HfSbSc (P4/nmm), Mg at the Sc position, site fraction 1/8
functional: optB86b-vdW
electronic DOS in a window of about ±0.4 eV centered on the Fermi energy: 0.753 states/eV per atom

IrSiSr (P4/nmm), neutral missing Sr atom, 24-atom simulation cell
functional: DFT (PBEsol)
electronic DOS in a window of about ±0.4 eV centered on the Fermi energy: 0.508 states/eV per atom

Co$_3$Fe$_3$Ni$_9$Pd (Pm), Ag at the Co position (next to 1 Co, 2 Fe, 7 Ni and 2 Pd), site fraction 1/6
functional: r2SCAN meta-GGA
electronic DOS in a window of about ±0.4 eV centered on the Fermi energy: 0.768 states/eV per atom
spin polarisation near the Fermi level: -65.66 %
net spin magnetic moment per cell: 40.24 Bohr magnetons
maximum local spin moment: 3.142 Bohr magnetons

ordered Sn$_3$AsSe$_{1.5}$S$_{0.5}$ (P-1), neutral missing Se atom (site 2 of 2), 36-atom simulation cell
functional: r2SCAN meta-GGA
electronic DOS in a window of about ±0.4 eV centered on the Fermi energy: 0.302 states/eV per atom

BiPd$_{14}$Pt (Amm2)
functional: r2SCAN+SOC
electronic DOS in a window of about ±0.4 eV centered on the Fermi energy: 1.422 states/eV per atom

BaBiPt (P-6m2)
functional: rVV10
electronic DOS in a window of about ±0.4 eV centered on the Fermi energy: 0.675 states/eV per atom

BiS$_4$Sb$_3$Sc$_8$ (Fmm2)
functional: vdW-DF3-opt2
electronic DOS in a window of about ±0.4 eV centered on the Fermi energy: 0.516 states/eV per atom
ΔH$_{mix}$ relative to Sc$_2$SbS (Pmmn) and Sc$_2$BiS (Pmmn): 1.840 meV/atom

Be$_2$Ru (P6$_3$/mmc), neutral missing Be atom (site 1 of 2), 36-atom simulation cell
functional: DFT (PBEsol)
electronic DOS in a window of about ±0.4 eV centered on the Fermi energy: 0.649 states/eV per atom

MgAu8Ga2 (P-1), neutral Ga-on-Au antisite (site 4 of 4), 33-atom cell
functional: r2SCAN+SOC
electronic DOS in a window of about ±0.4 eV centered on the Fermi energy: 0.266 states/eV per atom

Ir$_2$PdZn$_4$ (I4/mmm), neutral missing Ir atom, 28-atom simulation cell
functional: HSE06 hybrid DFT
electronic DOS in a window of about ±0.4 eV centered on the Fermi energy: 0.211 states/eV per atom

Al$_5$Rh (I4/mcm), Ag at the Rh position, 25% Ag substitution
functional: vdW-DF-cx
electronic DOS in a window of about ±0.4 eV centered on the Fermi energy: 0.302 states/eV per atom

Sc2Co2Si (C2/m), neutral Si vacancy, 35-atom cell
functional: N12
electronic DOS in a window of about ±0.4 eV centered on the Fermi energy: 0.985 states/eV per atom

Hf2AlN (R-3m), neutral Al interstitial, 28-atom cell
functional: TM
electronic DOS in a window of about ±0.4 eV centered on the Fermi energy: 0.432 states/eV per atom

Nb$_9$SeTe$_{17}$ (Cm)
functional: vdW-DF2
electronic DOS in a window of about ±0.4 eV centered on the Fermi energy: 0.489 states/eV per atom

D022 vanadium trialuminide, W at the Al position (site 2 of 2), 16.7% W substitution
functional: WC
electronic DOS in a window of about ±0.4 eV centered on the Fermi energy: 0.684 states/eV per atom

NbIr2Rh (P4/mmm)
functional: DFT (PBEsol)
electronic DOS in a window of about ±0.4 eV centered on the Fermi energy: 0.465 states/eV per atom
Voigt–Reuss–Hill shear modulus: 202.7 GPa
modulus of elasticity (Hill average): 503.4 GPa
elastic stiffness c11: 533.4 GPa
elastic stiffness c12: 210.9 GPa
elastic stiffness c13: 229.3 GPa

CdPd3O4 (Pm-3n)
functional: rev-vdW-DF2
electronic DOS in a window of about ±0.4 eV centered on the Fermi energy: 0.208 states/eV per atom

Cr$_4$CuInSe$_8$ (I-4m2), As at the Se position (next to 3 Cr and 1 Cu), site fraction 1/16
functional: DFT (PBEsol)
electronic DOS in a window of about ±0.4 eV centered on the Fermi energy: 0.219 states/eV per atom
spin polarisation near the Fermi level: 55.44 %
net spin magnetic moment per cell: 22.57 Bohr magnetons
maximum local spin moment: 2.888 Bohr magnetons

SSb$_2$Y$_3$ (P-3m1), Pb at the Sb position, site fraction 1/8
functional: HSEsol
electronic DOS in a window of about ±0.4 eV centered on the Fermi energy: 0.234 states/eV per atom

Ba8Pt3Pd2 (C2/m), neutral Pd vacancy, 26-atom cell
functional: r2SCAN meta-GGA
electronic DOS in a window of about ±0.4 eV centered on the Fermi energy: 0.549 states/eV per atom

Ge$_2$NSc$_6$ (Fm-3m)
functional: BEEF-vdW
electronic DOS in a window of about ±0.4 eV centered on the Fermi energy: 1.060 states/eV per atom

Br$_2$I$_2$OW (C2/m), S at the Br position, 10% S substitution
functional: r2SCAN+rVV10
electronic DOS in a window of about ±0.4 eV centered on the Fermi energy: 0.275 states/eV per atom

Al$_8$Co$_3$Cu$_4$Rh (Imm2)
functional: DFT (PBEsol)
electronic DOS in a window of about ±0.4 eV centered on the Fermi energy: 0.153 states/eV per atom
ΔH$_{mix}$ relative to RhCuAl$_2$ (Cmme) and CoCuAl$_2$ (Cmme): 4.274 meV/atom

Sr2CaLaTe4 (P2/m)
functional: BEEF-vdW
electronic DOS in a window of about ±0.4 eV centered on the Fermi energy: 1.075 states/eV per atom

GaPdY (Pnma)
functional: r2SCAN meta-GGA
electronic DOS in a window of about ±0.4 eV centered on the Fermi energy: 0.565 states/eV per atom

In$_4$Sb$_3$Se (I-42m), neutral missing Se atom, 32-atom simulation cell
functional: r2SCAN+D3(BJ)
electronic DOS in a window of about ±0.4 eV centered on the Fermi energy: 0.161 states/eV per atom

Cr$_4$CuSe$_8$Zn (F-43m)
functional: r2SCAN meta-GGA
electronic DOS in a window of about ±0.4 eV centered on the Fermi energy: 0.267 states/eV per atom
spin polarisation near the Fermi level: 60.53 %
maximum local spin moment: 3.068 Bohr magnetons
expt.: Cu0.5Zn0.5Cr2Se4 (alloy, Fd-3m): ordered moment = 2.49 μB (for Cr, low-temperature neutron diffraction)

Sc2RhIn8 (P4/mmm), neutral In vacancy (site 3 of 3), 33-atom cell
functional: MS-B86bl
electronic DOS in a window of about ±0.4 eV centered on the Fermi energy: 0.395 states/eV per atom

AuBaSbSe$_3$ (P2$_1$/m), P at the Sb position, site fraction 1/4
functional: DFT (PBEsol)
electronic DOS in a window of about ±0.4 eV centered on the Fermi energy: 0.116 states/eV per atom

InAl5 (P4/mmm), Zn substituting for Al (site 1 of 3), 1 in 20
functional: r2SCAN meta-GGA
remark: doubtful: the k-mesh, or the interpolation on it, may be too coarse
electronic DOS in a window of about ±0.4 eV centered on the Fermi energy: 0.364 states/eV per atom

NiCu3 (R-3m), Pt substituting for Cu (site 3 of 4), 16.7% Pt
functional: mBEEF
electronic DOS in a window of about ±0.4 eV centered on the Fermi energy: 0.715 states/eV per atom

Bi$_3$Cs$_4$Tl (Pmm2)
functional: r2SCAN meta-GGA
electronic DOS in a window of about ±0.4 eV centered on the Fermi energy: 0.386 states/eV per atom